DFT results

At the hybrid DFT (HSE06) level, tetragonal TiMo5Ge2 (P-4m2) (remark: without LO-TO splitting) shows a highest zone-center phonon of 350 cm⁻¹.
According to CHGNet 0.3.0 (machine-learned potential), orthorhombic CoPdAgIn (Pmmm) (applied [001]–[010] shear of +1.5%) (remark: doubtful: it relaxed to a cell whose proportions differ from the given one's by over 8%; without LO-TO splitting) has a highest zone-center phonon of 202 cm⁻¹.
Experiment gives unstrained SiC (3C (zinc blende), F-43m) a highest zone-centre phonon of 797.5 cm⁻¹ (292 K, FTIR reflectance). According to DFT-PBEsol, orthorhombic SiC (Imm2) (-1.6% biaxial strain parallel to (100)) (remark: without LO-TO splitting) has a highest zone-center phonon of 966 cm⁻¹.
At the DFT-PBEsol level, orthorhombic ordered Sn0.4Si0.6 (Imm2) (at a pressure of 3 GPa) (remark: without LO-TO splitting) shows a highest zone-center phonon of 461 cm⁻¹.
At the MACE-MPA-0 (machine-learned potential) level, Sr2Sb2O5 (C2/m) (remark: without LO-TO splitting) shows a highest zone-center phonon of 613 cm⁻¹.
According to PET-OMat-S (machine-learned potential), orthorhombic Sr4SiGeO8 (F222) (applied [100]–[001] shear of +2.25%) (remark: without LO-TO splitting) has a highest zone-center phonon of 845 cm⁻¹.
According to DFT-PBEsol, In2SnS (I-42d) (remark: without LO-TO splitting) has a highest zone-center phonon of 227 cm⁻¹.
According to GAM, HfTi2Sn (Pmmm) (remark: without LO-TO splitting) has a highest zone-center phonon of 245 cm⁻¹.
At the rVV10 level, monoclinic N2SeS2O2 (C2/c) (at a pressure of 1 GPa) (remark: without LO-TO splitting) shows a highest zone-center phonon of 1118 cm⁻¹.
At the DFT-PBEsol level, tetragonal Ag2HgO4 (I41/a) (remark: without LO-TO splitting) shows a highest zone-center phonon of 606 cm⁻¹.
According to SevenNet-0 (machine-learned potential), rhombohedral AgCuF6 (R-3) (+2.4% biaxial (11-20) strain at constant perpendicular cell length) (remark: without LO-TO splitting) has a highest zone-center phonon of 403 cm⁻¹.
According to DFT (r2SCAN), hexagonal Ta2Al (P63/mmc) (remark: without LO-TO splitting) has a highest zone-center phonon of 363 cm⁻¹.
At the SevenNet-0 (machine-learned potential) level, tetragonal Sn3Ge2C (I-4m2) (remark: doubtful: it relaxed to a cell whose proportions differ from the given one's by over 8%; without LO-TO splitting) shows a highest zone-center phonon of 446 cm⁻¹.
At the SOGGA11 level, trigonal Sn2GeSe3 (P3m1) (+1.6% biaxial (11-20) strain at constant perpendicular cell length) (remark: doubtful: differences from other cells or methods may come from unequal k-meshes, smearings or other settings; without LO-TO splitting) shows a highest zone-center phonon of 176 cm⁻¹.
According to DFT-PBEsol, tetragonal WMn2Pt (P4/mmm) (under uniaxial strain of -0.8% in the [110] direction) (remark: without LO-TO splitting) has a highest zone-center phonon of 269 cm⁻¹.
At the DFT-PBEsol level, rhombohedral In3AlPAs3 (R3m) (under uniaxial strain of +3% in the [1-100] direction) (remark: without LO-TO splitting) shows a highest zone-center phonon of 352 cm⁻¹.
At the DFT-PBEsol level, orthorhombic SrIrRh (Imma) (remark: without LO-TO splitting) shows a highest zone-center phonon of 214 cm⁻¹.
At the DFT (r2SCAN) level, rhombohedral ZnHg3S3Se (R3m) (remark: without LO-TO splitting) shows a highest zone-center phonon of 312 cm⁻¹.
According to DFT-PBEsol, LiCuGa2Se4 (I-4) (+0.75% uniaxial strain along [110]) (remark: without LO-TO splitting) has a highest zone-center phonon of 368 cm⁻¹.
At the DFT (r2SCAN) level, rhombohedral CdIn2SnO6 (R3) (under uniaxial strain of +3% in the [1-100] direction) (remark: without LO-TO splitting) shows a highest zone-center phonon of 615 cm⁻¹.
According to PET-OMAD-S (machine-learned potential), Ge3Si5 (R3m) (+1.6% uniaxial strain along [0001], other dimensions held) (remark: without LO-TO splitting) has a highest zone-center phonon of 476 cm⁻¹.
At the DFT-PBEsol level, monoclinic CsRbIn2I6 (Cm) (fixed CsRbIn2Br6 cell) (remark: without LO-TO splitting) shows a highest zone-center phonon of 208 cm⁻¹.
According to HISS, YCoSi (P4/nmm) (remark: doubtful: it relaxed to a cell whose proportions differ from the given one's by over 8%; without LO-TO splitting) has a highest zone-center phonon of 317 cm⁻¹.
Experiment gives unstrained CrSiTe3 (R-3) a highest zone-centre phonon of 518.4 cm⁻¹ (single crystal, high-resolution Raman). At the r²SCAN+D3(BJ) level, rhombohedral CrSiTe3 (R-3) (+2.4% strain along the [1-100] axis, no transverse cell relaxation) (remark: without LO-TO splitting) shows a highest zone-center phonon of 516 cm⁻¹.
At the DFT-PBEsol level, tetragonal In4AsPBi2 (I-4) (remark: without LO-TO splitting) shows a highest zone-center phonon of 293 cm⁻¹.
According to DFT-PBEsol, tetragonal MoIr2Cu (I4/mmm) (remark: without LO-TO splitting) has a highest zone-center phonon of 211 cm⁻¹.
According to N12, cubic PtAgZn2 (Fm-3m) (remark: without LO-TO splitting) has a highest zone-center phonon of 169 cm⁻¹.
According to hybrid DFT (HSE06), tetragonal CuSc2InN (P4/mmm) (remark: without LO-TO splitting) has a highest zone-center phonon of 435 cm⁻¹.
According to DFT-PBEsol, trigonal TlMgYCl6 (P312) (remark: without LO-TO splitting) has a highest zone-center phonon of 288 cm⁻¹.
At the SevenNet-0 (machine-learned potential) level, hexagonal Zr3Ti3SiAs2 (P-62m) (remark: without LO-TO splitting) shows a highest zone-center phonon of 337 cm⁻¹.
In the lab, BN (rhombohedral, ABC stacking, R3m) at ambient pressure shows a highest zone-centre phonon of 1366 cm⁻¹ (powder, Raman spectroscopy). According to rev-vdW-DF2, r-BN (R3m) (at a pressure of 1.5 GPa) (remark: without LO-TO splitting) has a highest zone-center phonon of 1349 cm⁻¹.
According to rVV10, cubic SrPdTe (F-43m) (remark: without LO-TO splitting) has a highest zone-center phonon of 137 cm⁻¹.